DFT results

1. SrV2O6 (strontium metavanadate) in C2/m, No. 12: AM05 volume 15.2 Å³/atom; vs measured: SrV2O6 (Pnma): volume 12.49 Å³/atom (diffraction)
2. AgAu2Cu2 in C2/m, No. 12: HSE06 volume 15.5 Å³/atom
3. Ni2CuAl in Fm-3m, No. 225: MACE-MPA-0 (machine-learned potential) volume 11.6 Å³/atom
4. zincblende manganese telluride: PET-OMat-S (machine-learned potential) volume 32.5 Å³/atom; vs measured: MnTe (P63/mmc): volume 25.25 Å³/atom (diffraction)
5. Ti3MnFe2 in P4/mmm, No. 123, under 4 GPa pressure: PET-OMat-S (machine-learned potential) volume 12.7 Å³/atom
6. ZrCuGe in P63/mmc, No. 194: HISS volume 16.2 Å³/atom
7. SiSn in R-3m, No. 166, -1% axial strain in the [0001] direction: PBEsol volume 26.5 Å³/atom
8. Sn4TeSeS6 in R3m, No. 160: PBEsol+D3(BJ) volume 23.5 Å³/atom
9. D019 MoCo3 in P63/mmc, No. 194: MACE-MPA-0 (machine-learned potential) volume 11.6 Å³/atom; vs measured: volume 11.69 Å³/atom (diffraction)
10. MgGa in Pm-3m, No. 221: WC volume 19.1 Å³/atom; vs measured: MgGa (I41/a): volume 19.16 Å³/atom (diffraction)
11. Be2MgCdSe4 in I-4, No. 82: mBEEF volume 21.7 Å³/atom
12. Hg4Se3S in Amm2, No. 38, under 2 GPa pressure: PBEsol volume 28.3 Å³/atom
13. Sb2S3 (antimony sulfide) in P21/c, No. 14, +0.8% (010) biaxial strain: r2SCAN+D3(BJ) volume 26.4 Å³/atom; vs measured: unstrained Sb2S3 (Pnma): volume 24.38 Å³/atom (293 K, diffraction)
14. Cd4HgSTe4 in R3m, No. 160: r²SCAN volume 33.2 Å³/atom
15. ε-FeSi-type nickel monosilicide, -1.2% axial strain in the [001] direction: HSE06 volume 11.1 Å³/atom; vs measured: unstrained NiSi (Pnma): volume 12.09 Å³/atom (diffraction)
16. MgCrO2 in P4/mmm, No. 123: MACE-MPA-0 (machine-learned potential) (remark: not the ground state) volume 10.5 Å³/atom
17. HgPbS2 in P-4m2, No. 115, under 1 GPa pressure: rVV10 volume 31.1 Å³/atom
18. TaNb4Mo in Cmmm, No. 65, -1% axial strain in the [100] direction: r²SCAN volume 17.5 Å³/atom
19. Sn2Si3Ge3 in Pm, No. 6, +1% axial strain in the [001] direction: LDA volume 24.2 Å³/atom
20. MgCu2In2S5 in Cm, +4.5% biaxial strain in the (010) plane: r2SCAN+D4 volume 22.5 Å³/atom
21. Li2Na2HfTe4 in C222, No. 21: PET-OMat-S (machine-learned potential) volume 54.1 Å³/atom
22. YZr2Ni2 in I4/mmm: MACE-MPA-0 (machine-learned potential) (remark: doubtful: it relaxed to a cell whose proportions differ from the given one's by over 8%) volume 20.3 Å³/atom
23. Mg3Y6CuNi2 in Cmmm, No. 65: MACE-MPA-0 (machine-learned potential) volume 23.8 Å³/atom
24. CoGe in Pnma, -2% biaxial strain in the (010) plane: r²SCAN volume 12.8 Å³/atom
25. MgLaScCd in F-43m, No. 216: PET-OMat-S (machine-learned potential) volume 26.9 Å³/atom
26. In4NSb3 in Pmm2: HSE06 volume 28.9 Å³/atom
27. NaSrSCl in R3m: PBEsol volume 25.6 Å³/atom
28. In2STe2 in I41md, No. 109: LDA volume 38.7 Å³/atom
29. antifluorite magnesium silicide, +1.5% (110) biaxial strain: PBEsol+D3(BJ) volume 20.8 Å³/atom; vs measured: unstrained Mg2Si (Fm-3m): volume 21.22 Å³/atom (diffraction)
30. MgZnCdSeTe2 in C2: r²SCAN volume 30.0 Å³/atom
31. AlB3N4 in P-4m2, at 6 GPa: r²SCAN volume 6.8 Å³/atom
32. ZrZn in P4/mmm: BEEF-vdW volume 18.8 Å³/atom; vs measured: ZrZn (Pm-3m): volume 18.56 Å³/atom (diffraction)